Task: estimate the DFT-LDA result for chalcopyrite BeGeP₂.
Answer: volume 17 Å³/atom

Task: estimate the r2SCAN meta-GGA result for rhombohedral SrPbS₂ (space group R3̄m).
Answer: volume 27 Å³/atom

Task: estimate the PET-OMAD-S (machine-learned potential) result for cubic V₃In (space group Pm3̄n).
Answer: volume 15 Å³/atom

Task: estimate the vdW-DF2 result for CoNi5 (space group Cmmm).
Answer: volume 12 Å³/atom

Q: What does PET-OMat-S (machine-learned potential) give for cubic NbW (space group Fd3̄m) (-3% uniaxial strain along [001])?
A: The volume is 17 Å³/atom.

Q: What does PET-MAD-S 1.6+D3(BJ) (machine-learned potential) give for FrGaS2 (space group C2/c)?
A: The volume is 32 Å³/atom.

Task: estimate the optB88-vdW result for rhombohedral Pt₃SiGe₄ (space group R3m).
Answer: volume 21 Å³/atom

Q: What does DFT-LDA give for tetragonal Mg₃BN₃ (space group P4/mmm)?
A: The volume is 10 Å³/atom.
When Mg3BN3 (P63/mmc) is measured, the volume is 12.46 Å³/atom (diffraction).

Q: What does mBEEF give for orthorhombic BaSrO₄ (space group Pmmn) (2 + 2 superlattice)?
A: The volume is 17 Å³/atom.

Q: What does PBEsol+D3 give for chalcopyrite CuInTe₂ (-1% biaxial strain in the (110) plane)?
A: The volume is 28 Å³/atom.
Experiment gives unstrained CuInTe2 (I-42d) a volume of 29.33 Å³/atom (diffraction).

Task: estimate the HSE06 hybrid DFT result for monoclinic Ca₄Mg₂Te₅S (space group C2/m).
Answer: volume 29 Å³/atom

Task: estimate the r²SCAN+D3(BJ)-ATM result for rhombohedral CdHgS₂ (space group R3m) (at 6 GPa).
Answer: volume 23 Å³/atom

Task: estimate the r2SCAN meta-GGA result for rock-salt HgSe (space group Fm-3m).
Answer: volume 24 Å³/atom
Experimentally, HgSe (F-43m) has a volume of 27.98 Å³/atom (diffraction).

Q: What does HSE12 give for hexagonal MnGa₂Al₆ (space group P6̄2m)?
A: The volume is 15 Å³/atom.

Task: estimate the PET-MAD-S 1.6+D3(BJ) (machine-learned potential) result for orthorhombic Al₃B₂As₅ (space group Imm2) (-3% biaxial strain in the (100) plane).
Answer: volume 18 Å³/atom

Q: What does HSE12s give for Pt4Ni6LiAu (space group I4/mmm) (remark: doubtful)?
A: The volume is 14 Å³/atom.

Task: estimate the optB88-vdW result for orthorhombic NbPt₂ (space group Immm).
Answer: volume 16 Å³/atom
When NbPt2 (Immm) is measured, the volume is 15.60 Å³/atom (diffraction).

Task: estimate the HISS result for tetragonal MgSc₂Pd₃ (space group P4/mmm) (remark: doubtful: it relaxed to a cell whose proportions differ from the given one's by over 8%).
Answer: volume 17 Å³/atom

Q: What does Hartree-Fock+SOC give for orthorhombic BaCd₂O₃ (space group Immm)?
A: The volume is 16 Å³/atom.

Q: What does DFT-LDA give for orthorhombic Rb₂InGaH₄ (space group Amm2)?
A: The volume is 20 Å³/atom.

Q: What does r²SCAN+rVV10 give for triclinic K₄CuP₂S₈ (space group P1̄)?
A: The volume is 25 Å³/atom.

Task: estimate the HSE06 hybrid DFT result for rhombohedral Pt₃O₈ (space group R3̄).
Answer: volume 10 Å³/atom

Q: What does PET-OMat-S (machine-learned potential) give for monoclinic RbNaZnS₂ (space group C2/c)?
A: The volume is 26 Å³/atom.

Task: estimate the r2SCAN meta-GGA result for InGa5Sb6 (space group P3m1).
Answer: volume 30 Å³/atom